DFT results

formula, space group, theory, result, observed
LiLaH3, "Pm-3m, cubic", PBE, theoretical density 4.59 g/cm3; decomposition energy (negative if stable) 105 meV per atom; cohesive energy Ec 2.97 eV/atom; DOS at the Fermi level 0.40 per eV per atom, -
Ca2MgMn6P6, "R-3, rhombohedral", r²SCAN+rVV10, net spin moment 0.00 μ_B/atom, -
Cs2LiRuI6, "P-3m1, trigonal", r²SCAN+rVV10, theoretical density 5.00 g/cm3; decomposition energy (negative if stable) 2 meV per atom; cohesive energy Ec 2.91 eV/atom, -
LiInO2, I41/amd, HSE06, theoretical band-gap energy 3.45 eV, "band gap 4.0 eV (tetragonal, powder, UV-vis diffuse reflectance)"
AgMnF6, P-1, PBE, theoretical band-gap energy 0.19 eV, -
double perovskite Ba2TmRuO6, -, r2SCAN, theoretical density 7.47 g/cm3; decomposition energy (negative if stable) -79 meV per atom, -
LuMnO3, "Pnma, orthorhombic", r2SCAN, E_form -2.99 eV/atom, -
Na2AgAuS2, Ibam, PBEsol, theoretical density 4.86 g/cm3, -
BaIr2P2, I4/mmm, r2SCAN, net spin moment 0.00 μ_B/atom, -
ordered BiGa0.5Al0.5O3, "Cm, monoclinic", HSE06, theoretical min. direct gap 3.84 eV, -
CsOsCl6, "R-3, rhombohedral", HSE06, cell volume per atom 31.6 A^3/atom, -
CuAl2Cl7, Cc, HSE06, theoretical min. direct gap 4.85 eV, -
ScIrGe, "Pnma, orthorhombic", PBE, theoretical density 10.13 g/cm3; decomposition energy (negative if stable) -62 meV per atom; cohesive energy Ec 6.00 eV/atom; DOS at the Fermi level 0.29 per eV per atom, -
TlF3, "Pnma, orthorhombic", r²SCAN+rVV10, K0 83 GPa, -
BiF3, Cmcm, r2SCAN, cell volume per atom 13.8 A^3/atom, "BiF3 (Fm-3m): volume 12.09 Å³/atom (295 K, diffraction)"
LiNiO2, P-1, r2SCAN, cell volume per atom 8.1 A^3/atom, -
ZrNi2Cu, "Cmcm, orthorhombic", r2SCAN, theoretical density 8.52 g/cm3; decomposition energy (negative if stable) 47 meV per atom; cohesive energy Ec 5.03 eV/atom; DOS at the Fermi level 0.42 per eV per atom, -
Na2Li2PbO4, Cmcm, r2SCAN, theoretical density 4.65 g/cm3; decomposition energy (negative if stable) 92 meV per atom; cohesive energy Ec 3.72 eV/atom, -
ThCo3Cu2, "P6/mmm, hexagonal", r2SCAN, E_form -0.10 eV/atom, -
RbOH·2H2O, "I4mm, tetragonal", "r²SCAN+rVV10, harmonic", "lowest Γ-point optical phonon frequency (r2SCAN, negative if imaginary) 100 1/cm; highest Γ-point phonon frequency without LO-TO splitting (r2SCAN) 3775 1/cm; min. cell-doubling phonon freq. (r2SCAN, imaginary as negative) 43 1/cm; most negative vibrational frequency with the r2SCAN meta-GGA (0 if all frequencies are real) 0 1/cm; highest lattice vibrational frequency from the r2SCAN meta-GGA 3778 1/cm; phonon DOS centroid (r2SCAN) 1052 1/cm", -
Na2MgBeH6, "P-1, triclinic", r2SCAN, E_form -0.27 eV/atom, -
K3TlO3, "C2/m, monoclinic", PBE, E_form -1.09 eV/atom, -
Sc2Ni3Si6, "Cmmm, orthorhombic", PBE, E_form -0.65 eV/atom, -
NbF5, "C2/c, monoclinic", r2SCAN, theoretical density 3.69 g/cm3; decomposition energy (negative if stable) -638 meV per atom; cohesive energy Ec 5.14 eV/atom, "NbF5 (monoclinic, C2/m): density 3.54 g/cm³ (calculated from X-ray cell)"
KFe2Se3, "Cmcm, orthorhombic", r²SCAN+rVV10, net spin moment 0.00 μ_B/atom, -
Cs3Sc2Br9, "R-3m, rhombohedral", r²SCAN+rVV10, E_form -2.06 eV/atom, -
NaFeO2, "P41212, tetragonal", r²SCAN+U, theoretical band-gap energy 3.52 eV, -
EuCN2, "R-3m, rhombohedral", r²SCAN+rVV10, E_form -0.97 eV/atom, -
NiFe2S4, "Fd-3m, cubic", r2SCAN, cell volume per atom 14.9 A^3/atom, -
Lu6MoSb2, "P-62m, hexagonal", PBE, E_form -0.51 eV/atom, -
rhombohedral K2Sn2O3, -, r2SCAN, r2SCAN electronic dielectric constant 4.62, -
Rh3PS4, Cc, HSE06, theoretical band-gap energy 1.17 eV, -